First-principles data

wurtzite BeO [P6$_{3}$mc]
functional: optB88-vdW
longitudinal wave velocity v$_{l}$: 12.0 km s⁻¹
transverse acoustic velocity: 7.31 km s⁻¹
θ$_{D}$: 1256 K
measured: longitudinal speed of sound = 12.391 km/s (wurtzite, 298 K, Hill average of single-crystal elastic constants, ultrasonic pulse), transverse speed of sound = 7.3 km/s, Debye temperature = 1173 K (approximate)

cubic HgCr$_{2}$Se$_{4}$ [Fd$\bar{3}$m]
functional: BEEF-vdW
longitudinal wave velocity v$_{l}$: 3.74 km s⁻¹
transverse acoustic velocity: 1.88 km s⁻¹
θ$_{D}$: 216 K
measured: Debye temperature = 540 K (spinel, high temperature range)

layered LiVO$_{2}$ [R$\bar{3}$m]
functional: r2SCAN+rVV10
longitudinal wave velocity v$_{l}$: 7.69 km s⁻¹
transverse acoustic velocity: 4.55 km s⁻¹
θ$_{D}$: 724 K

cubic RbBi$_{2}$ [Fd$\bar{3}$m]
functional: rVV10
longitudinal wave velocity v$_{l}$: 2.43 km s⁻¹
transverse acoustic velocity: 1.13 km s⁻¹
θ$_{D}$: 112 K
measured: Debye temperature = 127 K (single crystal, calorimetric, low-temperature specific heat)

NaBrO3 [P2_13]
functional: vdW-DF2
longitudinal wave velocity v$_{l}$: 4.20 km s⁻¹
transverse acoustic velocity: 2.41 km s⁻¹
θ$_{D}$: 318 K
measured: longitudinal speed of sound = 3.945 km/s (cubic, single crystal, 300 K, Hill average of single-crystal constants, adiabatic, ultrasonic pulse), transverse speed of sound = 2.235 km/s (cubic, single crystal, 298 K, Hill average of single-crystal constants, adiabatic, ultrasonic pulse), Debye temperature = 247 K

1T-CrTe$_{2}$
functional: BEEF-vdW
longitudinal wave velocity v$_{l}$: 2.77 km s⁻¹
transverse acoustic velocity: 1.45 km s⁻¹
θ$_{D}$: 156 K

orthorhombic Sb2Se3 [Pnma]
functional: optB86b-vdW
longitudinal wave velocity v$_{l}$: 2.83 km s⁻¹
transverse acoustic velocity: 1.53 km s⁻¹
θ$_{D}$: 163 K
measured: Debye temperature = 240 K (80 K)

half-Heusler TiCoSb [F$\bar{4}$3m]
functional: LDA
longitudinal wave velocity v$_{l}$: 5.97 km s⁻¹
transverse acoustic velocity: 3.28 km s⁻¹
θ$_{D}$: 432 K
measured: longitudinal speed of sound = 5.699 km/s, transverse speed of sound = 3.23 km/s (half-Heusler, ceramic), Debye temperature = 416 K (polycrystal, from elastic constants, from speeds of sound)

zinc-blende HgSe [F$\bar{4}$3m]
functional: optB86b-vdW
longitudinal wave velocity v$_{l}$: 2.84 km s⁻¹
transverse acoustic velocity: 1.23 km s⁻¹
θ$_{D}$: 131 K
measured: Debye temperature = 151 K (zincblende, from elastic constants, low-temperature limit)

sperrylite (PtAs$_{2}$)
functional: revPBE+D3
longitudinal wave velocity v$_{l}$: 5.12 km s⁻¹
transverse acoustic velocity: 2.94 km s⁻¹
θ$_{D}$: 371 K
measured: Debye temperature = 325 K (approximate)

orthorhombic CrSb$_{2}$ [Pnnm]
functional: BLYP
longitudinal wave velocity v$_{l}$: 4.06 km s⁻¹
transverse acoustic velocity: 2.46 km s⁻¹
θ$_{D}$: 274 K
measured: Debye temperature = 291.1 K (single crystal, calorimetric, T^3 fit of low-temperature heat capacity)

zinc-blende InAs [F$\bar{4}$3m]
functional: SCAN
longitudinal wave velocity v$_{l}$: 4.14 km s⁻¹
transverse acoustic velocity: 2.26 km s⁻¹
θ$_{D}$: 244 K
measured: longitudinal speed of sound = 4.35 km/s, transverse speed of sound = 2.35 km/s, Debye temperature = 249 K (sphalerite)